Computed values

1. D022 titanium trialuminide, +1.6% [001] uniaxial strain: PET-MAD-S 1.6 (machine-learned potential) volume per atom 15.8 A^3/atom
2. rutile osmium dioxide: PW91 volume per atom 11.0 A^3/atom [experimental value: volume = 10.75 Å³/atom (diffraction)]
3. beta1-trinickel silicide: PET-OMat-S (machine-learned potential) volume per atom 10.7 A^3/atom
4. α-lithium oxide, pressure: 8 GPa: RPBE volume per atom 8.0 A^3/atom [experimental value: Li2O (Fm-3m) at ambient pressure: volume = 8.18 Å³/atom (diffraction)]
5. B3 zinc oxide: DFT (PBEsol) volume per atom 11.8 A^3/atom [experimental value: ZnO (P63mc): volume = 11.80 Å³/atom (diffraction)]
6. Ca2ZnN2 (space group I4/mmm), +0.8% biaxial strain in the (001) plane: DFT (PBE) volume per atom 16.5 A^3/atom [experimental value: unstrained Ca2ZnN2 (I4/mmm): volume = 16.26 Å³/atom (diffraction)]
7. InAlN2 (space group I-42d): DFT-LDA volume per atom 12.4 A^3/atom
8. RuCuAl (space group F-43m): DFT-LDA volume per atom 14.3 A^3/atom
9. Sr4Se3O (space group Pm-3m): DFT (PBE) volume per atom 28.4 A^3/atom
10. CdBeSSe (space group P3m1): PET-OMAD-S (machine-learned potential) volume per atom 20.6 A^3/atom
11. VTaN2 (space group Imm2): DFT (PBEsol) volume per atom 9.6 A^3/atom
12. hafnium germanate (HfGeO4) (space group I41/a): DFT (PBEsol) volume per atom 10.2 A^3/atom [experimental value: volume = 10.34 Å³/atom (diffraction)]
13. gallium antimonide (GaSb), (001) biaxial strain, ε = -1.2%: PBE+D3 volume per atom 29.0 A^3/atom
14. LiGa (space group Fd-3m): optB86b-vdW volume per atom 15.0 A^3/atom [experimental value: volume = 14.54 Å³/atom (diffraction)]
15. rock-salt TiC (space group Fm-3m): DFT (PBE) volume per atom 10.1 A^3/atom [experimental value: volume = 10.13 Å³/atom (diffraction)]
16. orthorhombic calcium chloride (space group Pnnm): TPSS (remark: doubtful) volume per atom 29.1 A^3/atom [experimental value: volume = 28.09 Å³/atom (diffraction)]